MACE-MPA-0+D3(BJ) (machine-learned potential) gives GaSbSe2Te (space group R3m) a V/N of 25 A^3/atom.
PBE gives tetragonal NiCoSi4 (space group P4/mmm) a V/N of 13 A^3/atom.
PET-OMAD-S (machine-learned potential) predicts that tetragonal Ti4O5 (space group I4/m) has a V/N of 10 A^3/atom.
LDA gives orthorhombic AuLa4LiO8 (space group Cmmm) a V/N of 13 A^3/atom. In the lab, AuLa4LiO8 (Cmmm) shows a volume of 14.80 Å³/atom (diffraction).
r²SCAN predicts that In8P3As5 (space group Pm) (+2% biaxial strain in the (001) plane) has a V/N of 28 A^3/atom.
r²SCAN predicts that SnGe (space group Pmna) (-0.5% biaxial strain in the (001) plane) has a V/N of 29 A^3/atom.
r²SCAN gives monoclinic NiIr2HfSi4 (space group Pm) a V/N of 15 A^3/atom.
PBE predicts that monoclinic Zr4Hf3N7 (space group C2/m) (+3% (100) biaxial strain) has a V/N of 12 A^3/atom.